Relaxed structures from a DFT study of vanadium (V, which isn't a vacancy) on Si's site in GeSi (F-43m)

They can include metastable forms and reference structures, such as a clean host or a free molecule. Learned potentials proposed many of the starting structures, and made any amorphous part.

A periodic cell (Ge27Si26V, charge +1), relaxed in r2SCAN with forces of up to 0.18 eV/Å left:
54
Lattice="-8.3202 0 8.3202 0 8.3202 8.3202 -8.3202 8.3202 0" pbc="T T T"
Ge -5.604 8.208 2.714
Ge -0.209 2.802 2.784
Ge -2.785 5.577 2.797
Si -4.168 4.167 4.15
Si -6.962 6.901 4.175
Si -9.767 9.66 4.205
Ge -5.522 5.575 5.535
Ge -5.553 11.056 5.529
Ge -2.765 2.82 5.554
Ge -8.321 8.311 5.554
Ge -2.721 8.312 5.6
Ge -8.313 13.91 5.599
Si -6.972 4.212 6.856
Si -9.72 6.917 6.916
Si -12.433 9.659 6.872
Si -6.94 9.698 6.935
Si -4.15 6.94 6.95
Si -9.686 12.491 6.957
Ge -5.536 2.797 8.108
Ge -8.327 5.549 8.311
Ge -11.081 8.309 8.316
Ge -5.55 8.316 8.322
Ge -8.311 11.085 8.327
Ge -2.794 11.075 8.305
Ge -5.537 13.834 8.309
Ge -11.045 13.909 8.33
Ge -16.354 8.543 8.61
Si -9.783 4.213 9.663
Si -12.463 6.902 9.674
Si -6.947 6.935 9.694
Si -9.703 9.697 9.698
Si -4.17 9.707 9.709
Si -12.495 12.447 9.7
Si -6.929 12.476 9.711
Si -9.625 15.327 9.755
V -14.844 10.226 10.117
Ge -5.578 5.52 11.065
Ge -8.319 8.316 11.091
Ge -2.807 8.3 11.095
Ge -11.107 11.053 11.087
Ge -5.548 11.09 11.092
Ge -8.33 13.833 11.104
Si -9.691 6.94 12.491
Si -12.486 9.655 12.472
Si -6.93 9.707 12.469
Si -15.266 12.455 12.472
Si -9.733 12.454 12.473
Si -12.497 15.204 12.464
Ge -5.546 8.3 13.834
Ge -8.334 11.075 13.847
Ge -11.104 13.842 13.856
Si -12.488 12.455 15.226
Si -9.613 9.703 15.347
Si -15.21 15.327 15.337

A periodic cell (Ge27Si26V, charge -1, atomic moments summing to 1.8 μB), relaxed in r2SCAN:
54
Lattice="-8.3202 0 8.3202 0 8.3202 8.3202 -8.3202 8.3202 0" pbc="T T T"
Ge -0.049 2.827 2.825
Ge -8.32 5.545 2.779
Ge -11.086 8.312 2.773
Ge -5.559 8.314 2.755
Si -6.912 6.939 4.149
Si -4.158 4.167 4.157
Si -9.71 9.71 4.167
Ge -5.553 5.559 5.531
Ge -8.315 8.307 5.538
Ge -2.773 8.32 5.546
Ge -11.089 11.088 5.544
Ge -8.319 2.759 5.562
Ge -13.864 8.312 5.554
Si -6.917 4.177 6.915
Si -9.7 6.929 6.934
Si -4.157 6.934 6.932
Si -12.467 9.712 6.926
Si -6.933 9.708 6.926
Si -9.703 12.486 6.934
Ge -11.077 2.76 8.316
Ge -5.49 2.825 8.27
Ge -13.856 5.547 8.314
Ge -8.315 5.535 8.322
Ge -11.095 8.309 8.32
Ge -5.545 8.319 8.32
Ge -8.317 11.09 8.321
Ge -11.078 13.878 8.329
Ge -8.312 16.621 8.327
Si -9.722 4.178 9.717
Si -12.486 6.942 9.72
Si -6.93 6.932 9.708
Si -9.71 9.708 9.705
Si -4.154 9.709 9.709
V -15.264 9.809 9.694
Si -12.46 12.496 9.7
Si -6.93 12.489 9.704
Si -9.7 15.257 9.697
Ge -11.106 5.562 11.082
Ge -8.319 8.318 11.093
Ge -11.104 11.08 11.1
Ge -5.546 11.092 11.093
Ge -13.864 13.858 11.094
Si -9.707 6.934 12.482
Si -12.484 9.665 12.473
Si -6.929 9.707 12.486
Si -15.26 12.497 12.497
Si -9.7 12.466 12.48
Si -12.477 15.252 12.482
Ge -13.86 11.079 13.852
Ge -16.628 13.879 13.879
Ge -11.089 13.852 13.867
Si -9.702 9.667 15.256
Si -12.477 12.466 15.254
Si -15.263 15.257 15.259

A periodic cell (Ge27Si26V, charge -3), relaxed in r2SCAN with forces of up to 0.11 eV/Å left:
54
Lattice="-8.3202 0 8.3202 0 8.3202 8.3202 -8.3202 8.3202 0" pbc="T T T"
Ge -5.546 2.771 2.776
Ge -2.778 5.523 2.765
Ge -11.066 8.309 2.773
Ge -5.531 8.276 2.817
Si -9.687 9.746 4.135
Si -4.153 4.154 4.18
Si -6.912 6.907 4.18
Ge -8.331 8.303 5.522
Ge -8.325 2.775 5.571
Ge -5.566 5.513 5.562
Ge -2.769 8.326 5.573
Ge -11.116 11.022 5.561
Ge -8.315 13.844 5.558
Si -4.157 6.913 6.935
Si -9.726 6.956 6.934
Si -6.943 9.705 6.913
Si -9.736 12.47 6.922
Si -6.916 4.16 6.968
Si -12.546 9.738 6.979
Ge -11.064 2.771 8.33
Ge -13.868 5.55 8.32
Ge -8.337 5.556 8.318
Ge -11.136 8.311 8.325
Ge -5.546 8.319 8.316
Ge -8.332 11.087 8.315
Ge -11.116 13.823 8.35
Ge -8.312 16.616 8.327
Ge -13.996 11.035 8.404
Si -9.683 4.167 9.74
Si -12.484 6.924 9.747
Si -6.945 6.947 9.71
Si -9.736 9.711 9.705
Si -4.144 9.71 9.71
Si -12.546 12.463 9.681
Si -6.942 12.488 9.706
Si -9.724 15.239 9.668
V -15.274 9.621 9.767
Ge -5.553 5.554 11.104
Ge -8.34 8.325 11.107
Ge -16.594 11.09 11.056
Ge -11.134 11.089 11.092
Ge -8.337 13.869 11.098
Si -9.722 6.923 12.497
Si -12.481 9.664 12.491
Si -6.937 9.714 12.498
Si -15.283 12.493 12.465
Si -9.716 12.471 12.473
Si -12.478 15.269 12.477
Ge -13.875 11.089 13.843
Ge -11.1 13.859 13.867
Ge -13.87 16.622 13.882
Si -15.283 15.247 15.249
Si -9.688 9.673 15.273
Si -12.485 12.47 15.261

A periodic cell (Ge27Si26V, charge -3, atomic moments summing to 2 μB), relaxed in r2SCAN:
54
Lattice="-8.3202 0 8.3202 0 8.3202 8.3202 -8.3202 8.3202 0" pbc="T T T"
Ge -8.319 5.572 2.772
Ge -11.08 8.316 2.764
Ge -5.453 8.275 2.869
Si -9.69 9.734 4.143
Si -4.157 4.175 4.157
Si -6.892 6.936 4.174
Ge -5.556 5.532 5.547
Ge -8.312 8.315 5.533
Ge -11.093 11.076 5.545
Ge -8.325 2.772 5.561
Ge -13.871 8.317 5.553
Si -6.907 4.159 6.938
Si -9.7 6.946 6.936
Si -4.15 6.94 6.916
Si -12.496 9.735 6.947
Si -6.927 9.722 6.927
Si -9.707 12.495 6.932
Ge -11.072 2.771 8.312
Ge -5.587 2.767 8.345
Ge -8.319 5.525 8.315
Ge -13.867 5.574 8.318
Ge -11.104 8.315 8.323
Ge -5.541 8.31 8.312
Ge -8.317 11.092 8.322
Ge -11.091 13.864 8.332
Si -9.693 4.159 9.728
Si -12.465 6.938 9.745
Si -6.934 6.939 9.704
V -15.21 9.601 9.743
Si -9.713 9.723 9.711
Si -4.152 9.722 9.697
Si -12.493 12.484 9.677
Si -6.932 12.508 9.705
Si -9.703 15.275 9.664
Ge -8.289 2.765 11.052
Ge -11.088 5.534 11.078
Ge -8.325 8.312 11.095
Ge -11.11 11.096 11.092
Ge -5.548 11.091 11.088
Ge -13.865 13.852 11.094
Si -9.72 6.941 12.487
Si -12.464 9.706 12.499
Si -6.94 9.722 12.482
Si -15.283 12.485 12.467
Si -9.7 12.493 12.47
Si -12.481 15.267 12.474
Ge -11.096 8.336 13.862
Ge -13.868 11.098 13.851
Ge -16.629 13.864 13.866
Ge -11.092 13.863 13.866
Si -9.72 9.693 15.234
Si -15.292 15.275 15.249
Si -12.486 12.493 15.261
Ge -8.358 8.347 16.595

A periodic cell (Ge27Si26V, charge -2, atomic moments summing to 2.3 μB), relaxed in r2SCAN:
54
Lattice="-8.3202 0 8.3202 0 8.3202 8.3202 -8.3202 8.3202 0" pbc="T T T"
Ge -5.544 2.775 2.773
Ge -8.32 5.573 2.775
Ge -11.08 8.314 2.775
Ge -5.491 8.306 2.83
Si -4.157 4.18 4.159
Si -6.9 6.949 4.162
Si -9.697 9.734 4.151
Ge -5.562 5.553 5.533
Ge -8.322 8.316 5.536
Ge -11.093 11.082 5.542
Ge -8.317 2.766 5.566
Ge -13.861 8.315 5.556
Si -6.904 4.162 6.926
Si -9.697 6.93 6.94
Si -4.151 6.934 6.916
Si -12.486 9.735 6.938
Si -6.931 9.709 6.929
Si -9.709 12.496 6.929
Ge -11.07 2.765 8.319
Ge -5.557 2.787 8.31
Ge -8.319 5.511 8.318
Ge -13.864 5.574 8.316
Ge -11.103 8.317 8.315
Ge -5.542 8.308 8.317
Ge -8.319 11.097 8.319
Ge -11.085 13.879 8.335
Si -9.705 4.157 9.733
Si -12.476 6.949 9.737
Si -6.934 6.919 9.704
V -15.222 9.682 9.727
Si -9.71 9.709 9.707
Si -4.153 9.709 9.705
Si -12.481 12.478 9.673
Si -6.931 12.501 9.706
Si -9.698 15.276 9.673
Ge -8.319 2.78 11.081
Ge -11.103 5.551 11.072
Ge -8.321 8.309 11.095
Ge -11.108 11.092 11.091
Ge -13.867 13.837 11.093
Si -9.721 6.933 12.486
Si -12.472 9.69 12.488
Si -6.932 9.709 12.484
Si -15.286 12.478 12.479
Si -9.693 12.474 12.472
Si -12.483 15.249 12.474
Ge -11.093 8.343 13.864
Ge -13.867 11.092 13.851
Ge -16.624 13.878 13.873
Ge -11.089 13.854 13.866
Si -9.706 9.682 15.249
Si -12.484 12.476 15.264
Si -15.285 15.276 15.257
Ge -8.337 8.348 16.617

A periodic cell (Ge27Si26V, atomic moments summing to 1 μB), relaxed in r2SCAN:
54
Lattice="-8.3202 0 8.3202 0 8.3202 8.3202 -8.3202 8.3202 0" pbc="T T T"
Ge -2.757 2.758 0.008
Ge -8.272 8.261 0.047
Ge -5.606 8.296 2.708
Ge -5.544 2.769 2.774
Ge -0.074 2.847 2.846
Si -6.941 6.932 4.146
Si -4.162 4.169 4.155
Si -9.718 9.692 4.172
Ge -2.774 2.78 5.545
Ge -5.544 5.573 5.524
Ge -8.315 8.309 5.546
Ge -5.548 11.079 5.536
Ge -8.307 2.758 5.562
Si -6.925 4.193 6.909
Si -9.702 6.926 6.931
Si -4.155 6.939 6.933
Si -12.465 9.689 6.92
Si -6.934 9.706 6.93
Si -9.7 12.483 6.936
Ge -5.463 2.844 8.249
Ge -8.311 5.55 8.325
Ge -11.086 8.307 8.319
Ge -5.543 8.32 8.319
Ge -8.317 11.088 8.319
Ge -5.53 13.837 8.309
Ge -11.072 13.885 8.319
Si -9.732 4.196 9.708
Si -12.49 6.933 9.691
Si -6.928 6.942 9.709
Si -9.706 9.706 9.702
Si -4.156 9.706 9.711
V -15.276 9.874 9.684
Si -12.45 12.509 9.712
Si -6.93 12.477 9.706
Si -9.7 15.239 9.726
Ge -5.547 5.547 11.093
Ge -11.116 5.574 11.091
Ge -8.32 8.319 11.095
Ge -11.098 11.078 11.092
Ge -8.325 13.837 11.107
Ge -11.094 16.628 11.093
Si -9.706 6.938 12.482
Si -12.501 9.682 12.455
Si -6.927 9.705 12.482
Si -15.251 12.507 12.505
Si -9.707 12.452 12.492
Si -12.474 15.245 12.485
Ge -8.318 5.565 13.884
Ge -11.093 8.319 13.865
Ge -11.087 13.848 13.868
Ge -13.866 16.628 13.864
Si -12.466 12.452 15.246
Si -9.681 9.68 15.277
Si -15.235 15.24 15.258

A periodic cell (Ge27Si26V, atomic moments summing to 2.5 μB), relaxed in r2SCAN:
54
Lattice="-8.3202 0 8.3202 0 8.3202 8.3202 -8.3202 8.3202 0" pbc="T T T"
Ge -8.315 5.552 2.788
Ge -0.124 2.872 2.912
Si -6.911 6.957 4.139
Si -4.163 4.161 4.156
Si -9.727 9.668 4.197
Ge -5.542 5.582 5.523
Ge -2.764 2.797 5.555
Ge -11.084 5.529 5.556
Ge -8.305 8.302 5.561
Ge -5.53 11.076 5.553
Si -6.921 4.178 6.902
Si -9.694 6.914 6.943
Si -4.146 6.932 6.935
Si -12.443 9.668 6.914
Si -6.926 9.701 6.942
Si -9.687 12.482 6.955
Ge -5.404 2.875 8.195
Ge -8.307 5.533 8.332
Ge -13.853 5.551 8.325
Ge -11.076 8.301 8.334
Ge -5.538 8.313 8.327
Ge -8.304 11.089 8.336
Ge -2.764 11.076 8.321
Ge -11.057 13.902 8.331
Ge -16.596 8.362 8.367
Si -9.737 4.176 9.715
Si -6.924 6.923 9.716
Si -12.497 6.956 9.726
Si -9.697 9.701 9.714
Si -4.153 9.701 9.716
V -15.251 9.963 9.707
Si -12.433 12.494 9.717
Si -6.925 12.492 9.715
Si -9.675 15.273 9.708
Ge -11.115 5.582 11.097
Ge -8.312 8.312 11.102
Ge -13.901 8.369 11.056
Ge -11.083 11.076 11.111
Ge -5.546 11.09 11.094
Ge -13.862 13.852 11.1
Ge -11.096 16.622 11.098
Si -9.705 6.932 12.494
Si -12.479 9.668 12.479
Si -6.924 9.701 12.488
Si -15.247 12.494 12.527
Si -9.694 12.469 12.489
Si -12.475 15.233 12.489
Ge -11.086 8.332 13.874
Ge -8.316 11.076 13.878
Ge -16.63 13.902 13.904
Ge -13.865 16.622 13.869
Si -9.693 9.67 15.268
Si -12.474 12.468 15.264
Si -15.256 15.273 15.288

A periodic cell (Ge27Si26V, charge +1, atomic moments summing to 1.8 μB), relaxed in r2SCAN with forces of up to 0.17 eV/Å left:
54
Lattice="-8.3202 0 8.3202 0 8.3202 8.3202 -8.3202 8.3202 0" pbc="T T T"
Ge -5.611 8.305 2.71
Ge -0.176 2.88 2.909
Si -4.183 4.175 4.141
Si -6.951 6.945 4.145
Si -9.758 9.665 4.19
Ge -2.781 2.819 5.544
Ge -5.547 5.596 5.522
Ge -5.563 11.089 5.536
Ge -8.33 8.313 5.553
Si -6.94 4.189 6.89
Si -9.726 6.919 6.918
Si -4.154 6.95 6.928
Si -12.456 9.668 6.89
Si -6.946 9.708 6.926
Si -9.697 12.496 6.945
Ge -5.41 2.882 8.162
Ge -8.334 5.548 8.31
Ge -2.742 5.604 8.317
Ge -11.091 8.314 8.315
Ge -5.561 8.324 8.311
Ge -8.322 11.095 8.321
Ge -2.788 11.092 8.31
Ge -16.546 8.358 8.42
Si -9.759 4.187 9.695
Si -12.5 6.943 9.689
Si -6.951 6.934 9.693
Si -9.716 9.709 9.698
Si -4.176 9.711 9.697
Si -12.455 12.511 9.7
Si -6.944 12.494 9.7
Si -9.683 15.284 9.718
V -15.207 10.015 9.76
Ge -11.123 5.596 11.096
Ge -5.567 5.554 11.077
Ge -8.331 8.325 11.085
Ge -2.801 8.314 11.08
Ge -11.103 11.091 11.084
Ge -5.564 11.1 11.08
Ge -8.332 13.868 11.095
Si -9.716 6.95 12.487
Si -12.509 9.694 12.453
Si -6.948 9.713 12.47
Si -15.267 12.506 12.5
Si -9.719 12.476 12.473
Si -12.499 15.25 12.467
Ge -5.564 8.316 13.846
Ge -11.116 13.857 13.85
Ge -8.326 5.602 13.897
Ge -11.089 8.352 13.874
Ge -8.33 11.097 13.86
Si -12.494 12.474 15.242
Si -9.673 9.699 15.29
Si -15.249 15.284 15.28
Ge -13.871 13.867 16.63

A periodic cell (Ge27Si26V, charge +1, atomic moments summing to 1.8 μB), relaxed in r2SCAN with forces of up to 0.13 eV/Å left:
54
Lattice="-8.3202 0 8.3202 0 8.3202 8.3202 -8.3202 8.3202 0" pbc="T T T"
Ge -2.77 2.761 0.01
Ge -8.272 8.289 0.048
Ge -0.121 2.862 2.897
Si -4.168 4.155 4.148
Si -6.949 6.939 4.141
Si -9.733 9.665 4.19
Ge -2.77 2.797 5.546
Ge -5.538 5.587 5.511
Ge -5.551 11.079 5.548
Ge -8.302 2.761 5.551
Ge -0.002 5.578 5.575
Ge -8.318 8.306 5.561
Si -6.921 4.184 6.9
Si -9.702 6.905 6.932
Si -4.155 6.931 6.931
Si -12.446 9.665 6.902
Si -6.933 9.692 6.938
Si -9.692 12.473 6.946
Ge -5.414 2.857 8.202
Ge -8.31 5.542 8.325
Ge -2.744 5.578 8.315
Ge -11.074 8.305 8.315
Ge -5.544 8.316 8.323
Ge -8.312 11.086 8.323
Ge -5.537 13.842 8.314
Si -9.742 4.186 9.71
Si -12.496 6.939 9.684
Si -6.93 6.923 9.709
Si -9.7 9.693 9.701
Si -4.16 9.693 9.712
V -15.281 9.947 9.68
Si -12.441 12.499 9.712
Si -6.929 12.465 9.707
Si -9.694 15.245 9.73
Ge -13.933 8.324 11.022
Ge -5.548 5.542 11.09
Ge -11.127 5.589 11.097
Ge -8.318 8.316 11.092
Ge -11.084 11.081 11.089
Ge -5.547 11.085 11.092
Ge -8.32 13.842 11.101
Ge -11.105 16.625 11.098
Si -9.706 6.93 12.483
Si -12.5 9.686 12.454
Si -6.927 9.69 12.477
Si -15.25 12.499 12.514
Si -9.702 12.452 12.489
Si -12.475 15.226 12.483
Ge -11.094 8.328 13.863
Ge -11.088 13.844 13.868
Ge -13.861 16.626 13.853
Si -12.471 12.453 15.249
Si -9.684 9.685 15.274
Si -15.23 15.247 15.263

A periodic cell (Ge64Si63V, charge +1, atomic moments summing to 1.8 μB), relaxed in r2SCAN:
128
Lattice="-11.0936 0 11.0936 0 11.0936 11.0936 -11.0936 11.0936 0" pbc="T T T"
Ge -5.545 2.777 2.774
Ge -0.063 2.83 2.84
Ge -8.322 5.554 2.771
Ge -11.092 8.337 2.776
Ge -13.859 11.094 2.775
Ge -8.308 11.093 2.785
Si -4.161 4.161 4.161
Si -6.936 6.934 4.158
Si -9.684 9.706 4.159
Si -12.496 12.48 4.179
Ge -8.32 2.777 5.549
Ge -11.096 5.549 5.548
Ge -5.548 5.559 5.546
Ge -13.865 8.322 5.547
Ge -16.641 11.091 5.547
Ge -11.091 11.092 5.54
Ge -2.786 2.778 5.56
Ge -8.323 8.325 5.551
Si -6.933 4.161 6.932
Si -9.707 6.936 6.928
Si -4.158 6.934 6.936
Si -12.476 9.704 6.93
Si -6.932 9.706 6.933
Si -15.253 12.471 6.934
Si -9.707 12.477 6.925
Si -12.479 15.251 6.937
Ge -11.092 2.777 8.332
Ge -5.534 2.778 8.307
Ge -13.865 5.549 8.323
Ge -8.32 5.571 8.306
Ge -2.77 5.555 8.324
Ge -16.641 8.322 8.322
Ge -11.095 8.323 8.32
Ge -5.545 8.331 8.323
Ge -19.414 11.094 8.33
Ge -13.866 11.091 8.321
Ge -8.321 11.101 8.319
Ge -11.091 13.869 8.321
Si -9.689 4.173 9.692
Si -12.477 6.928 9.711
Si -6.932 6.934 9.708
Si -15.256 9.704 9.71
Si -9.705 9.704 9.705
Si -4.155 9.709 9.708
Si -18.007 12.48 9.691
Si -12.481 12.476 9.706
Si -6.932 12.479 9.706
Si -15.25 15.251 9.708
Si -9.706 15.253 9.707
Si -12.477 18.027 9.71
Ge -8.253 2.83 11.032
Ge -13.855 2.776 11.095
Ge -16.639 5.55 11.091
Ge -11.092 5.543 11.094
Ge -5.531 5.566 11.095
Ge -19.412 8.337 11.095
Ge -13.867 8.324 11.092
Ge -8.321 8.326 11.097
Ge -2.775 8.324 11.099
Ge -16.646 11.092 11.096
Ge -11.093 11.098 11.094
Ge -5.544 11.102 11.097
Ge -0.013 11.09 11.082
Ge -13.866 13.869 11.097
Ge -8.32 13.872 11.095
Ge -11.089 16.647 11.098
Si -12.495 4.173 12.496
Si -15.26 6.936 12.479
Si -9.706 6.924 12.481
Si -18.027 9.706 12.502
Si -12.481 9.704 12.482
Si -6.93 9.704 12.481
Si -15.262 12.477 12.48
Si -9.706 12.477 12.482
Si -4.151 12.477 12.483
V -20.802 12.56 12.478
Si -18.01 15.266 12.47
Si -12.48 15.252 12.481
Si -6.932 15.252 12.482
Si -15.246 18.028 12.482
Si -9.706 18.036 12.481
Si -12.478 20.799 12.464
Ge -13.882 5.572 13.867
Ge -16.637 8.325 13.864
Ge -11.09 8.326 13.866
Ge -13.868 11.101 13.866
Ge -8.319 11.097 13.869
Ge -16.65 13.868 13.871
Ge -11.093 13.872 13.868
Ge -19.413 16.638 13.869
Ge -13.865 16.644 13.873
Ge -16.638 19.416 13.87
Si -12.479 6.934 15.255
Si -15.255 9.707 15.255
Si -9.706 9.704 15.258
Si -18.019 12.451 15.261
Si -12.481 12.478 15.256
Si -6.931 12.477 15.256
Si -15.257 15.247 15.252
Si -20.813 15.266 15.271
Si -9.705 15.252 15.255
Si -18.028 18.022 15.253
Si -12.474 18.029 15.251
Si -15.249 20.798 15.252
Ge -13.865 8.331 16.642
Ge -16.631 11.105 16.65
Ge -11.091 11.102 16.645
Ge -19.411 13.868 16.63
Ge -13.868 13.873 16.643
Ge -16.64 16.643 16.641
Ge -19.41 19.417 16.643
Ge -11.093 5.567 16.657
Si -12.479 9.708 18.032
Si -15.253 12.477 18.028
Si -9.704 12.477 18.037
Si -18.029 15.247 18.023
Si -12.476 15.246 18.033
Si -20.799 18.029 18.034
Si -15.252 18.024 18.029
Si -18.029 20.799 18.033
Ge -11.089 8.324 19.412
Ge -13.874 11.109 19.407
Ge -16.638 13.873 19.413
Ge -19.409 16.644 19.415
Si -12.486 12.455 20.795
Si -15.248 15.246 20.805
Si -18.031 18.029 20.807
Si -20.819 20.799 20.803

A periodic cell (Ge64Si63V, atomic moments summing to 1 μB), relaxed in r2SCAN:
128
Lattice="-11.0936 0 11.0936 0 11.0936 11.0936 -11.0936 11.0936 0" pbc="T T T"
Ge -2.764 2.77 0.007
Ge -5.543 5.541 0.002
Ge -5.545 2.771 2.774
Ge -0.049 2.829 2.827
Ge -5.545 8.315 2.77
Ge -8.339 11.053 2.755
Si -4.162 4.167 4.158
Si -6.938 6.937 4.157
Si -9.707 9.693 4.167
Si -12.489 12.472 4.169
Ge -8.319 2.771 5.549
Ge -5.549 5.552 5.545
Ge -8.325 8.316 5.55
Ge -2.777 8.329 5.55
Ge -11.09 11.089 5.548
Ge -8.322 13.864 5.541
Ge -2.777 2.78 5.551
Ge -11.091 5.542 5.551
Ge -16.637 11.095 5.55
Si -6.936 4.167 6.931
Si -9.711 6.941 6.93
Si -4.16 6.938 6.934
Si -12.483 9.709 6.934
Si -6.937 9.71 6.927
Si -15.254 12.486 6.933
Si -9.706 12.481 6.932
Si -12.478 15.258 6.936
Ge -11.087 2.771 8.33
Ge -5.544 2.78 8.317
Ge -13.865 5.543 8.322
Ge -2.772 5.55 8.321
Ge -8.319 5.57 8.306
Ge -11.095 8.322 8.32
Ge -5.544 8.329 8.316
Ge -13.87 11.097 8.317
Ge -8.319 11.093 8.32
Ge -11.093 13.865 8.319
Ge -5.545 13.868 8.322
Ge -8.321 16.636 8.317
Ge -11.089 19.405 8.317
Si -9.698 4.187 9.69
Si -12.48 6.934 9.708
Si -6.93 6.944 9.704
Si -15.253 9.709 9.704
Si -9.708 9.71 9.705
Si -4.154 9.709 9.711
Si -18.019 12.473 9.699
Si -12.482 12.482 9.705
Si -6.933 12.482 9.707
Si -15.251 15.257 9.709
Si -9.708 15.254 9.706
Si -12.478 18.028 9.709
Ge -8.268 2.829 11.046
Ge -11.09 5.552 11.096
Ge -5.535 5.564 11.092
Ge -13.867 8.322 11.092
Ge -8.318 8.325 11.092
Ge -16.639 11.09 11.097
Ge -11.094 11.094 11.094
Ge -5.546 11.093 11.093
Ge -13.868 13.864 11.094
Ge -8.32 13.867 11.094
Ge -11.092 16.64 11.095
Ge -13.87 19.405 11.098
Ge -8.314 19.403 11.089
Ge -11.082 22.134 11.106
Si -12.497 4.187 12.487
Si -15.257 6.941 12.476
Si -9.707 6.943 12.48
Si -18.02 9.693 12.479
Si -12.482 9.71 12.48
Si -6.932 9.709 12.482
Si -15.255 12.481 12.482
Si -9.706 12.482 12.481
Si -4.159 12.481 12.48
V -20.808 12.558 12.474
Si -18.009 15.278 12.479
Si -12.481 15.253 12.479
Si -6.932 15.252 12.482
Si -15.252 18.03 12.484
Si -9.707 18.027 12.481
Si -12.489 20.783 12.485
Ge -13.881 5.57 13.868
Ge -8.322 5.553 13.866
Ge -11.095 8.325 13.869
Ge -13.867 11.093 13.868
Ge -8.318 11.095 13.869
Ge -2.775 11.09 13.864
Ge -16.646 13.863 13.866
Ge -11.093 13.867 13.867
Ge -13.87 16.636 13.867
Ge -8.321 16.638 13.866
Ge -16.638 19.414 13.869
Ge -11.098 19.403 13.874
Si -18.044 12.47 15.237
Si -12.483 6.944 15.257
Si -15.26 9.71 15.25
Si -9.705 9.709 15.256
Si -12.48 12.482 15.255
Si -6.931 12.482 15.257
Si -15.257 15.25 15.254
Si -20.803 15.278 15.272
Si -9.705 15.252 15.255
Si -18.026 18.028 15.254
Si -12.483 18.017 15.258
Si -15.253 20.801 15.257
Ge -16.645 11.097 16.636
Ge -11.094 11.092 16.642
Ge -13.865 13.868 16.642
Ge -16.64 16.638 16.641
Ge -19.412 19.414 16.642
Ge -13.867 19.41 16.641
Ge -11.095 5.564 16.653
Si -12.477 9.709 18.033
Si -15.253 12.485 18.028
Si -9.708 12.48 18.029
Si -12.477 15.249 18.034
Si -18.027 15.25 18.024
Si -20.797 18.031 18.029
Si -15.253 18.025 18.028
Si -18.025 20.801 18.028
Ge -13.862 11.096 19.419
Ge -8.323 11.089 19.414
Ge -16.64 19.41 19.414
Si -12.463 12.471 20.818
Si -15.247 15.249 20.804
Si -18.023 18.017 20.798
Si -20.798 20.782 20.792

A periodic cell (Ge64Si63V, atomic moments summing to 1 μB), relaxed in r2SCAN:
128
Lattice="-11.0936 0 11.0936 0 11.0936 11.0936 -11.0936 11.0936 0" pbc="T T T"
Ge -2.772 2.778 0.006
Ge -5.546 5.545 -0.001
Ge -2.769 0.002 2.772
Ge -5.545 2.773 2.774
Ge -0.026 2.826 2.802
Ge -2.782 5.562 2.778
Ge -5.538 8.31 2.774
Ge -8.299 11.046 2.793
Si -4.161 4.162 4.16
Si -6.935 6.931 4.159
Si -9.707 9.689 4.172
Si -12.481 12.484 4.164
Ge -5.546 0.001 5.548
Ge -8.32 2.774 5.549
Ge -2.776 2.776 5.549
Ge -11.095 5.545 5.548
Ge -5.546 5.55 5.548
Ge -13.867 8.321 5.546
Ge -11.091 11.094 5.545
Ge -8.325 13.869 5.544
Ge -8.319 8.31 5.555
Si -6.933 4.162 6.934
Si -9.711 6.933 6.934
Si -4.16 6.938 6.933
Si -12.481 9.71 6.932
Si -6.935 9.71 6.931
Si -15.253 12.481 6.933
Si -9.707 12.479 6.932
Si -12.48 15.255 6.934
Ge -8.322 0.002 8.324
Ge -11.089 2.777 8.324
Ge -5.544 2.775 8.318
Ge -13.867 5.547 8.32
Ge -2.775 5.549 8.319
Ge -8.316 5.561 8.313
Ge -16.642 8.321 8.321
Ge -11.095 8.324 8.319
Ge -5.546 8.328 8.319
Ge -13.868 11.096 8.32
Ge -8.321 11.095 8.321
Ge -11.093 13.867 8.319
Ge -5.547 13.87 8.321
Ge -8.319 16.64 8.32
Ge -11.093 19.406 8.316
Si -9.703 4.18 9.695
Si -12.482 6.936 9.705
Si -6.931 6.941 9.705
Si -15.255 9.709 9.706
Si -9.707 9.709 9.707
Si -4.157 9.709 9.709
Si -18.023 12.483 9.705
Si -12.481 12.482 9.706
Si -6.933 12.481 9.707
Si -15.254 15.255 9.708
Si -9.707 15.253 9.706
Si -12.479 18.025 9.708
Ge -8.292 2.821 11.068
Ge -11.095 5.554 11.093
Ge -5.539 5.561 11.091
Ge -13.868 8.323 11.093
Ge -8.32 8.324 11.093
Ge -16.642 11.094 11.095
Ge -11.094 11.097 11.094
Ge -5.547 11.094 11.093
Ge -0.018 11.056 11.076
Ge -13.868 13.868 11.094
Ge -8.321 13.868 11.094
Ge -11.092 16.64 11.095
Ge -13.873 19.406 11.095
Ge -8.319 19.41 11.092
Si -12.494 4.182 12.485
Si -15.253 6.934 12.476
Si -9.706 6.937 12.481
Si -18.014 9.689 12.481
Si -12.48 9.708 12.48
Si -6.932 9.708 12.481
V -20.799 12.494 12.486
Si -15.255 12.48 12.48
Si -9.706 12.481 12.481
Si -4.159 12.479 12.48
Si -18.013 15.274 12.477
Si -12.481 15.253 12.48
Si -6.932 15.252 12.481
Si -15.252 18.028 12.484
Si -9.706 18.026 12.481
Si -12.489 20.786 12.479
Ge -8.318 5.553 13.869
Ge -11.094 8.324 13.868
Ge -5.545 8.323 13.869
Ge -13.867 11.095 13.867
Ge -8.319 11.096 13.868
Ge -16.644 13.869 13.862
Ge -11.094 13.868 13.867
Ge -13.868 16.64 13.869
Ge -8.321 16.638 13.866
Ge -11.096 19.41 13.868
Si -12.482 6.941 15.256
Si -15.256 9.71 15.252
Si -9.706 9.708 15.255
Si -18.03 12.484 15.251
Si -12.48 12.481 15.254
Si -6.932 12.482 15.255
Si -20.803 15.276 15.269
Si -15.256 15.251 15.253
Si -9.706 15.252 15.255
Si -18.024 18.03 15.256
Si -12.481 18.024 15.255
Si -15.25 20.804 15.254
Ge -11.096 5.561 16.65
Ge -13.868 8.328 16.642
Ge -8.319 8.323 16.642
Ge -16.64 11.097 16.641
Ge -11.094 11.095 16.64
Ge -13.867 13.87 16.64
Ge -16.64 16.64 16.641
Si -12.478 9.709 18.031
Si -15.253 12.487 18.027
Si -9.708 12.479 18.029
Si -18.028 15.251 18.025
Si -12.479 15.251 18.03
Si -20.796 18.028 18.029
Si -15.254 18.028 18.027
Si -18.027 20.803 18.03
Ge -13.868 11.098 19.414
Si -12.478 12.487 20.803
Si -15.251 15.252 20.801
Si -18.026 18.024 20.8
Si -20.802 20.788 20.791
